GeTiO4 (Cmmm) | GW (G₀W₀@PBE) | theoretical band gap: 2.9 eV
ordered Sc₀.₇₅In₀.₂₅N (C2/m, #12) | PBEsol | volume: 11 Å³/atom
Se₂Te₂TiW (P3m1, #156) | r2SCAN+rVV10 (remark: doubtful: it includes the strain energy of another functional's geometry) | formation energy: -0.6 eV/atom
CsCl-type LiPd (Pm3̄m, #221) | PBE | density of states within about 0.2 eV of the Fermi level: 0.334 states/eV per atom | mean Fermi velocity: 7.505 10⁵ m/s | shear modulus (Hill average): 30.01 GPa | Young's modulus (Hill average): 79.39 GPa | elastic constant C11: 98.73 GPa | elastic constant C12: 62.49 GPa
ordered Al₁.₅Ga₀.₅O₃ (Cm, #8), under biaxial strain of -1.5% in the (010) plane | LDA | theoretical band gap: 4.0 eV; vs experiment: Al1.5Ga0.5O3 (alloy, R-3c): band gap = 7.88 eV (film, XPS energy-loss onset)
NaBa3N (P63/mmc), +1.5% shear strain between [0001] and [1-100] | r2SCAN | mean distance to the nearest neighbour: 3.030 Å
Sc2Ru3Cu3C2 (P-4m2) | revPBE | formation energy: -0.1 eV/atom
Cd₂N₄WZn (Pc, #7), (001) plane strained biaxially by +1.5%, remaining dimensions unchanged | r2SCAN | mean distance to the nearest neighbour: 2.004 Å | shortest distance from W to its first shell of neighbours: 1.874 Å | longest distance from W to its first shell of neighbours: 1.898 Å
ordered ZnS₀.₂Se₀.₄Te₀.₄ (R3m, #160), -1.2% strain applied along the [112̄0] axis | PBE (remark: doubtful: the differences between the cells may be largely numerical noise or rounding) | hole mass (harmonic mean over directions): 0.193 m_e
lonsdaleite Si | PBEsol0 | theoretical smallest direct gap: 2.258 eV; vs experiment: Si (phase not stated): smallest direct gap = 3.4 eV (4 K)
O₆PbSrTi₂ (P4mm, #99) | PBE+U | theoretical band gap: 2.2 eV; vs experiment: Pb0.5Sr0.5TiO3 (alloy): optical gap = 3.55 eV (film)
WC-type NNb (P6̄m2, #187) | r2SCAN | bulk modulus: 332 GPa; vs experiment: NNb (hexagonal epsilon-NNb, P63/mmc): bulk modulus = 373.3 GPa (ceramic, 300 K, ultrasonic interferometry)